Task: estimate the HSE06@PBE result for monoclinic Ge<sub>2</sub>Bi<sub>2</sub>Te<sub>5</sub> (Cm, monoclinic) ((001) biaxial strain, ε = -1.6%) (remark: doubtful: the k-points may have missed a band edge, or a crossing of bands).
Answer: calculated E<sub>gap</sub> 0.4 eV

Task: estimate the RPBE result for monoclinic TiSi<sub>2</sub>O<sub>6</sub> (C2, monoclinic) ((001) biaxial strain, ε = -1.5%).
Answer: average volume per atom 15 Å3/atom

Task: estimate the PBE+D3(BJ) result for orthorhombic SnF<sub>2</sub>Br<sub>2</sub> (Cmmm, orthorhombic) (keeping the TiF<sub>2</sub>Br<sub>2</sub> lattice).
Answer: mean nearest-neighbour distance 2.163 Å and average Sn-site bond length (4 nearest neighbors) 1.952 Å

Q: What does r²SCAN give for tetragonal YRu<sub>2</sub>P<sub>2</sub> (I4/mmm, tetragonal) (uniaxial [001] strain of +2%)?
A: The mean ε<sub>trans</sub> is -0.366 %.

In experiments on Fe2C (phase not stated), the formation enthalpy is 0.0712 eV/atom (298 K).
Task: estimate the MS2 result for η-diiron carbide (in the ferromagnetic phase) (remark: doubtful: it includes the strain energy of another functional's geometry).
Answer: E<sub>f</sub> 0.2 eV/atom

Q: What does HSE06 give for trigonal ordered CuIn<sub>0.5</sub>Ga<sub>0.5</sub>O<sub>2</sub> (P-3m1, trigonal) (uniaxial [0001] strain of +2%)?
A: The calculated E<sub>g</sub> (direct) is 2.868 eV.

Task: estimate the PBEsol result for cubic Zr<sub>4</sub>C<sub>3</sub>N (Pm-3m, cubic).
Answer: E<sub>f</sub> -1.3 eV/atom

Q: What does PBEsol give for orthorhombic ordered Hf<sub>0.5</sub>Zr<sub>0.5</sub>N (Pmmn, orthorhombic)?
A: The average volume per atom is 12 Å3/atom.

Task: estimate the r²SCAN result for tetragonal ordered Hf<sub>0.2</sub>Ti<sub>0.8</sub>N (I4/m, tetragonal) (ε = +3% along [001], all other strain components zero).
Answer: calculated E<sub>gap</sub> 0.0 eV

Task: estimate the PET-OMat-S (machine-learned potential) result for orthorhombic Zr<sub>5</sub>TiN<sub>6</sub> (Pmmm, orthorhombic).
Answer: lowest optical phonon frequency at Γ (imaginary shown as negative) 116.7 cm-1

Q: What does PBEsol give for rhombohedral ordered Cd<sub>0.75</sub>Zn<sub>0.25</sub>S<sub>0.375</sub>Se<sub>0.625</sub> (R3m, rhombohedral) (remark: doubtful)?
A: The mean density of states in a window of roughly ±0.4 eV centred on E<sub>F</sub> is 0.164 states/eV per atom.

Task: estimate the PET-OMAD-S (machine-learned potential) result for orthorhombic ordered ZrSi<sub>0.5</sub>Ge<sub>0.5</sub> (Pmmm, orthorhombic).
Answer: E<sub>f</sub> -0.6 eV/atom

In the lab, TlInS2 (monoclinic layered, C2/c) shows a band gap of 2.23 eV (300 K, optical measurements).
Task: estimate the PBEsol result for thallium indium disulfide-II.
Answer: calculated E<sub>gap</sub> 0.4 eV

Task: estimate the HSE06@PBE result for rhombohedral KYS<sub>2</sub> (R-3m, rhombohedral).
Answer: calculated E<sub>g</sub> (direct) 4.125 eV

Q: What does PBEsol give for Sn3Ge3N8 (Pm) (-3% biaxial strain in the (001) plane)?
A: The average electron effective mass is 0.18 m_e.

Q: What does rev-vdW-DF2 give for trigonal HfZr<sub>2</sub>S<sub>6</sub> (P-3m1, trigonal) (under +2.25% shear between [1-100] and [11-20])?
A: The calculated E<sub>g</sub> (direct) is 1.355 eV.

Task: estimate the Stillinger-Weber (force field) result for tetragonal ordered Cd<sub>0.5</sub>Hg<sub>0.5</sub>Se (P-4m2, tetragonal) ((001) biaxial strain, ε = +1%).
Answer: lowest optical phonon frequency at Γ (imaginary shown as negative) 82.07 cm-1

Q: What does revPBE give for orthorhombic Ni<sub>3</sub>AgCu<sub>2</sub>Bi<sub>2</sub> (Pmm2, orthorhombic)?
A: The E<sub>f</sub> is 0.3 eV/atom.

Task: estimate the r²SCAN result for trigonal HfTaV<sub>4</sub>N<sub>6</sub> (P3m1, trigonal).
Answer: mean density of states in a window of roughly ±0.4 eV centred on E<sub>F</sub> 0.699 states/eV per atom

Q: What does MACE-MPA-0 (machine-learned potential) give for orthorhombic PbSrTi<sub>2</sub>O<sub>6</sub> (Amm2, orthorhombic)?
A: The lowest optical phonon frequency at Γ (imaginary shown as negative) is 20.49 cm-1.

Q: What does PBE give for monoclinic LuGa<sub>2</sub>AlO<sub>6</sub> (Cm, monoclinic)?
A: The average volume per atom is 12 Å3/atom.

Experiment gives YCd3 (Fm-3m) a volume of 25.45 Å³/atom (diffraction).
Q: What does SevenNet-0 (machine-learned potential) give for cubic YCd<sub>3</sub> (Fm-3m, cubic)?
A: The average volume per atom is 23 Å3/atom.

Task: estimate the PBEsol result for rhombohedral IrCo (R-3m, rhombohedral).
Answer: mean density of states in a window of roughly ±0.4 eV centred on E<sub>F</sub> 1.288 states/eV per atom and highest spin magnetic moment among all atomic sites 1.449 Bohr magnetons

Task: estimate the PBEsol result for tetragonal KBiSn<sub>2</sub>O<sub>6</sub> (P4/mmm, tetragonal).
Answer: calculated E<sub>g</sub> (direct) 2.534 eV

Q: What does r²SCAN+D3(BJ)-ATM give for Sc2H3P3O9 (P63/m) (+3.6% biaxial strain in the (0001) plane) (remark: without LO-TO splitting)?
A: The ω<sub>max</sub>(Γ) is 2500 cm-1.

Q: What does PBE give for orthorhombic ordered In<sub>0.5</sub>Ga<sub>0.5</sub>P<sub>0.5</sub>Sb<sub>0.5</sub> (Pmm2, orthorhombic) (remark: without LO-TO splitting)?
A: The ω<sub>max</sub>(Γ) is 288 cm-1.

Measurements on NbN (Fm-3m) find a Debye temperature of 363 K (calorimetric, heat capacity). Measurements on NbN (hexagonal epsilon-NbN, P63/mmc) find a transverse speed of sound of 4.91 km/s (ceramic, 300 K, ultrasonic interferometry).
Task: estimate the r²SCAN result for delta-niobium nitride.
Answer: transverse elastic wave velocity in the polycrystal 3.933 km/s and Debye temperature Θ<sub>D</sub> from the average sound velocity 595.0 K

Task: estimate the PBE+D4 result for trigonal ordered In<sub>0.25</sub>Ga<sub>0.75</sub>Se<sub>0.5</sub>S<sub>0.5</sub> (P3m1, trigonal) (1 GPa).
Answer: harmonic mean of the directional hole effective masses 0.269 m_e

Task: estimate the PBE result for orthorhombic Cd<sub>2</sub>ZnS<sub>2</sub>Se (Imm2, orthorhombic) (uniaxial [010] strain of -3.6%).
Answer: calculated E<sub>g</sub> (direct) 1.087 eV

Q: What does LAK give for tetragonal Ti<sub>2</sub>Ru<sub>4</sub>AgAl<sub>3</sub> (P4mm, tetragonal) (remark: doubtful: the k-mesh, or the interpolation on it, may be too coarse)?
A: The mean density of states in a window of roughly ±0.2 eV centred on E<sub>F</sub> is 0.373 states/eV per atom.

Task: estimate the PBEsol result for tetragonal cesium lead chloride (I4/mcm, tetragonal).
Answer: E<sub>f</sub> -1.6 eV/atom

Q: What does PBEsol give for tetragonal CoFe<sub>3</sub> (P4/mmm, tetragonal) ((001) biaxial strain, ε = -0.75%)?
A: The perpendicular strain ε<sub>⊥</sub> along the (001) normal is 0.883 %.